HSE run on rhombohedral BBr2O3RbZn2 (space group R32) finished: formation energy per atom = -1.88 eV per atom
GGA-PBE run on orthorhombic CNNaS (space group Pnma) finished: mean atomic volume = 20.0 A^3/atom [experimental value: volume = 19.36 Å³/atom (diffraction)]
r²SCAN+rVV10 run on rhombohedral H6LiMn2Re (space group R-3) finished: site magnetic moment (max.) = 3.65 μ_B, saturation magnetisation μ_0M_s = 0.00 T, FM stabilisation energy against the most favourable competing order = -209.3 meV per magnetic atom
optB86b-vdW run on matlockite-type BrFPb finished: mean atomic volume = 22.2 A^3/atom [experimental value: volume = 22.10 Å³/atom (diffraction)]
r²SCAN run on monoclinic Li2O2Zn (space group P21/c) finished: decomposition energy (negative if stable) = 44 meV per atom
r²SCAN run on cubic NpRh2Sn (space group Fm-3m), ISPIN = 1 finished: formation energy per atom = -0.24 eV per atom
r²SCAN run on anti-ThCr2Si2-type BiLa2O2 finished: shear modulus of elasticity = 31 GPa, Young's modulus = 81 GPa
r²SCAN run on tetragonal ArF6SiTl2 (space group I4/mmm) finished: mean atomic volume = 18.4 A^3/atom
HSE run on monoclinic Fe3MnO12Sm4 (space group P21/c) finished: density = 7.26 g/cm3
GGA-PBE run on GdPt9 (space group R-3m) finished: density = 18.20 g/cm3, decomposition energy (negative if stable) = 8 meV per atom, cohesion energy = 5.76 eV per atom, electronic DOS g(E_F) = 0.87 per eV per atom
r²SCAN+rVV10 run on tetragonal LaRbTe4 (space group P4/nbm), gap: HSE06, wavelength: 589, thickness: 500 finished: computed Kane parameter E_p for the transition across the lowest direct bandgap = 0.04 eV
HSE run on ferroelectric orthorhombic O2Zr finished: formation energy per atom = -3.58 eV per atom [experimental value: O2Zr (phase not stated): formation enthalpy = -258.2 kcal/mol (298 K)]
r²SCAN+rVV10 run on rhombohedral CuIO6Sr (space group R3) finished: mean atomic volume = 14.0 A^3/atom
r²SCAN run on tetragonal As4Be4RbU (space group P4/mmm) finished: density = 5.84 g/cm3, decomposition energy (negative if stable) = 21 meV per atom, cohesion energy = 3.79 eV per atom, electronic DOS g(E_F) = 0.14 per eV per atom
GGA-PBE run on Eu3Cu2P2N (space group R-3m) finished: mean atomic volume = 18.9 A^3/atom
r²SCAN run on TaNiAl (space group Pnma) finished: mean atomic volume = 14.2 A^3/atom
r²SCAN run on cubic Cl6Rb2SbTl (space group Fm-3m) finished: magnetization M = 0.00 Bohr magnetons per atom
r²SCAN run on Cs2FeCrS4 (space group Imm2) finished: magnetization M = 1.00 Bohr magnetons per atom
r²SCAN+rVV10 run on K2ClF (space group R-3m) finished: density = 2.32 g/cm3, decomposition energy (negative if stable) = 41 meV per atom, cohesion energy = 3.60 eV per atom
r²SCAN run on orthorhombic Fe8CH (space group Immm) finished: mean atomic volume = 10.3 A^3/atom
r²SCAN run on AlRuReO6 (space group P42nm) finished: K_0 = 265 GPa
r²SCAN run on Li7Pd2As3 (space group P3m1) finished: mean atomic volume = 13.9 A^3/atom
r²SCAN+D4 run on triclinic F4O3S2 (space group P1) finished: mean atomic volume = 13.7 A^3/atom
HSE run on orthorhombic As2K2Si (space group Ibam) finished: formation energy per atom = -0.52 eV per atom